Crystal; Space group; Case; observed; Theory; Remark; Result
In2PCl; P-6m2; -; -; rev-vdW-DF2; -; computed band gap Eg 0.5 eV
CdZnTe2; R3m; -3.6% biaxial strain in the (0001) plane; -; PET-OMat-S (machine-learned potential); -; "strain-induced change in total energy 21.04 meV per atom; half-trace of the in-plane stress tensor (compression negative) -2.938 GPa"
Nb2AsP; Imm2; under biaxial strain of -0.75% in the (001) plane; -; GGA-PBE; -; V/N 17 A^3/atom
Sn5GeSi4; Imm2; under biaxial strain of -3% in the (001) plane; -; r²SCAN; -; computed Eg (direct) 1.067 eV
H2HgGeO4; Pmc21; lattice parameters set to H2HgSiO4 values; -; r²SCAN; doubtful: a control may not isolate what it is meant to, or may not be quite as described; "mean distance to the closest neighbouring atom 1.393 Å; avg. NN distance at the Ge site (6 neighbors) 1.894 Å"
W2PtSe2Te4; P3m1; -; -; GGA-PBEsol; -; electronic DOS in a window of about ±0.2 eV centered on the Fermi energy 0.415 states/eV per atom
PbSiN2; P3m1; +1% biaxial strain parallel to (0001), zero out-of-plane strain; -; PBE+D3(BJ); doubtful; electron effective mass 0.60 m_0
PbZnTe2; P-4m2; -; -; SCAN; -; computed band gap Eg 0.3 eV
rutile SnO2; P42/mnm; +2% uniaxial strain along [001]; -; rigid-ion Morse (force field); -; "strain-induced change in total energy 5.081 meV per atom; uniaxial stress (tension positive) 6.744 GPa"
BiGaO3; R-3c; lattice parameters set to InGaO3 values; -; GGA-PBE; without LO-TO splitting; top zone-centre optical mode 738 1/cm
Sb2Se2Te; R3m; under biaxial strain of +2% in the (0001) plane; unstrained Sb2Se2Te (R3m): volume = 28.79 Å³/atom (diffraction); PET-OMat-S+D3(BJ) (machine-learned potential); -; V/N 28 A^3/atom
Ca4P2O; I4/mmm; -; a = 4.497 Å; GGA-PBEsol; -; "ρ 2.680 g/cm3; mean distance to the closest neighbouring atom 2.504 Å; lattice constant a 4.451 Å; lattice constant c 14.90 Å; avg. NN distance at the P site (9 neighbors) 3.074 Å"
Mo2SiN; P4/mmm; -; -; PET-OMat-S (machine-learned potential); -; "Voigt–Reuss–Hill shear modulus 43.75 GPa; Hill-averaged Young's modulus 122.7 GPa; C11 283.9 GPa; C12 278.0 GPa; C13 86.52 GPa; C33 421.4 GPa"
ZrWTi2N4; P-3m1; -; -; GGA-PBEsol; -; formation energy per atom -1.3 eV/atom
HfZr3N4; P4/mmm; under biaxial strain of -1.2% in the (001) plane; -; RPBE; doubtful: it includes the strain energy of another functional's geometry; strain-induced change in total energy 13.56 meV per atom
SnGe3Si2N8; Pm; +1.2% biaxial strain in the (001) plane; -; GGA-PBE; -; computed band gap Eg 2.0 eV
15R-SiC; -; under biaxial strain of -1.2% in the (0001) plane; unstrained SiC (α, P63mc): hole mass = 1 m_e (weighted average); GFN1-xTB (tight binding); -; "harmonic average of the effective mass of holes over crystal directions 1.019 m_0; strain-induced change in total energy 5.102 meV per atom; half-trace of the in-plane stress tensor (compression negative) -6.143 GPa"
AlB5N3P3; P3m1; -; -; rev-vdW-DF2; -; formation energy per atom 0.0 eV/atom
NaIO2F2; Cmcm; under biaxial strain of -1.2% in the (010) plane; -; HSE06@PBE; -; computed band gap Eg 5.6 eV
high-temperature tetragonal NbPO5; -; shear strain of +4.5% between the [001] and [100] directions; -; GGA-PBEsol; -; computed band gap Eg 3.0 eV
NaNiO2; P21/c; under biaxial strain of +1% in the (001) plane; -; AM05; doubtful; "electronic DOS in a window of about ±0.2 eV centered on the Fermi energy 0.258 states/eV per atom; spin polarization near EF 89.73 %"
wurtzite AlAs; -; -; AlAs (zincblende, F-43m): bulk modulus = 74 GPa; GGA-PBE; -; bulk elastic modulus 67 GPa
HfZrO4; P21/m; -1% uniaxial strain along [100]; -; PET-OMat-S (machine-learned potential); -; V/N 11 A^3/atom
ZrSi2O6; C222; under biaxial strain of +2.4% in the (001) plane; -; LDA; doubtful; harmonic average of the effective mass of holes over crystal directions 1.850 m_0